{"formula": "Ti4GaAlN2", "sg": "P-6m2, No. 187", "xc": "DFT-r2SCAN", "Λ_50 at 300 K (phonon BTE, r2SCAN) [nm]": 34.0, "Γ_4ph/Γ_total of heat-carrying phonons at 300 K (r2SCAN, BTE) [%]": 5.1}
{"formula": "Mg4Pt2Cd", "sg": "R-3m", "xc": "DFT-r2SCAN", "root-mean-square band velocity at E_F [10⁵ m/s]": 7.54, "plasma frequency along the a axis [eV]": 5.88, "ω_p,b [eV]": 5.88, "c-axis plasma frequency [eV]": 3.91}
{"formula": "NiHfF6", "sg": "R-3, No. 148", "xc": "DFT-r2SCAN", "maximum local magnetic moment [μB]": 1.74, "spontaneous magnetization [T]": 0.00, "E(lowest non-FM order) − E(FM) [meV per magnetic atom]": -2}
{"formula": "Li2BaPb3", "sg": "P6/mmm, No. 191", "xc": "DFT-r2SCAN", "magnetization M [μB/atom]": 0.00}
{"formula": "AgZn2InTe4", "sg": "I-42m, No. 121", "xc": "DFT-HSE06", "ω_max(Γ) in HSE06 without LO-TO splitting [1/cm]": 177, "maximum IR mode intensity calculated with HSE06 [km/mol per formula unit]": 395, "ΣI_IR/V (all modes, HSE06) [km/mol per Å³]": 4.12, "relative contribution of the most intense peak to the total infrared intensity at the HSE06 level [%]": 38, "ν (strongest IR line, HSE06) [1/cm]": 164}
{"formula": "Zr4ZnSi", "sg": "P4/mcc, No. 124", "xc": "DFT-r2SCAN", "average volume per atom [Å³ per atom]": 19.8}
{"formula": "CaMnSb2", "sg": "P4/nmm", "xc": "DFT-r2SCAN", "maximum local magnetic moment [μB]": 4.11, "spontaneous magnetization [T]": 0.00, "magnitude of the spin polarisation P at the Fermi energy [%]": 0.00, "E(lowest non-FM order) − E(FM) [meV per magnetic atom]": -314}
{"formula": "half-Heusler VCoGe", "xc": "r²SCAN, for one domain at 0 K", "absolute c-axis piezoelectric strain coefficient d_33 [pC/N]": 0.0}
{"formula": "M-gadolinium niobate", "xc": "DFT-HSE06", "computed minimum direct band gap [eV]": 5.37, "observed": "band gap 4.93 eV (monoclinic fergusonite, powder, UV-vis diffuse reflectance)"}
{"formula": "Zn2Si2SbAs3", "sg": "C2, No. 5", "case": "temperature: 600, bands: hse06, carriers: holes, doping: 19", "xc": "perturbation theory (r²SCAN)", "electronic dielectric constant supplied to AMSET": 12.1}
{"formula": "GaSiTe", "sg": "R-3m, No. 166", "xc": "DFT-HSE06", "computed band gap E_g [eV]": 1.38}
{"formula": "CdIn2GeN4", "sg": "I-42m, No. 121", "xc": "Boltzmann equation in r²SCAN", "wave-like tunneling fraction of the lattice thermal conductivity at 300 K from the Boltzmann transport equation with r2SCAN [%]": 0.33, "κ_L,max/κ_L,min at 300 K (r2SCAN, BTE)": 1.12, "lattice thermal conductivity along the least conductive direction at 300 K (BTE, r2SCAN) [W/mK]": 33.22, "average frequency-normalised phonon linewidth at 300 K (Boltzmann transport, r2SCAN) [%]": 0.54, "direction-averaged lattice contribution to the thermal conductivity at 300 K from Boltzmann transport theory at the r2SCAN level [W/mK]": 35.93}
{"formula": "Pd2Ge", "sg": "I4/mmm, No. 139", "case": "(112) surface", "xc": "DFT-r2SCAN", "surface formation energy [J m⁻²]": 1.10}
{"formula": "Cs2SiSe2S", "sg": "C2/m, No. 12", "xc": "r²SCAN+rVV10", "ΔE_f [eV per atom]": -1.25}
{"formula": "Cu2MgSiSe3S", "sg": "Cm, No. 8", "xc": "DFT-HSE06", "magnetization M [μB/atom]": 0.00}
{"formula": "ScPdBC", "sg": "P4/nmm", "xc": "r²SCAN, from the optical spectrum", "ħω_p (Drude) [eV]": 3.17}
{"formula": "BiZn2VO6", "sg": "P-1", "xc": "DD-r²SCANH with spin-orbit coupling", "minimum direct energy gap less the fundamental gap with the dielectric-dependent hybrid DD-r²SCANH [eV]": 0.03}
{"formula": "HfSi2O6", "sg": "C2/c", "xc": "DFT-r2SCAN", "r2SCAN-BTE κ_l ∥ a at 300 K [W/mK]": 9.60, "lattice thermal conductivity along the b axis at 300 K (BTE, r2SCAN) [W/mK]": 9.76, "κ_ph ∥ c (300 K, BTE, r2SCAN) [W/mK]": 13.61, "Λ_50 at 300 K (phonon BTE, r2SCAN) [nm]": 50.4, "mean κ_lat at 300 K with no phonon–isotope scattering (r2SCAN phonon BTE) [W/mK]": 10.79, "Γ_4ph/Γ_total of heat-carrying phonons at 300 K (r2SCAN, BTE) [%]": 11.0}
{"formula": "Nb5Se2", "sg": "I4/mmm, No. 139", "xc": "rev-vdW-DF2", "volumetric mass density [g cm⁻³]": 7.87, "E_compound − E_competing phases [meV atom⁻¹]": 16, "DOS(E_F) [per eV per atom]": 0.78}
{"formula": "strontium cerate", "sg": "R3c, No. 161", "xc": "DFT-r2SCAN", "lattice contribution to the thermal conductivity at 600 K, maximized over direction (Boltzmann equation, r2SCAN functional) [W/mK]": 2.30}
{"formula": "CuVO3", "sg": "P-1", "xc": "r²SCAN+U", "ΔE_f [eV per atom]": -1.80}
{"formula": "rutile tin dioxide", "xc": "r²SCAN with independent particles and HSE06's gap", "Abbe's number": 32.4, "spread in the absorption edge across light polarizations [eV]": 0.66, "high-frequency dielectric constant ε_∞ in the independent-particle approximation": 3.72, "theoretical maximum solar cell efficiency for a film 500 nm thick [%]": 0.5, "absorption coefficient at 589 nm [per μm]": 0.00, "observed": "electronic permittivity 4.1 (approximate value)"}
{"formula": "TiV(PO4)2", "sg": "C2/m, No. 12", "case": "element: V", "xc": "PBEsol+U+V (U and V by linear response)", "maximum local magnetic moment (PBEsol+U+V) [μB]": 1.53}
{"formula": "YMoN2", "sg": "P-1, No. 2", "xc": "DFT-r2SCAN", "modulus of rigidity [GPa]": 149, "tensile modulus [GPa]": 368}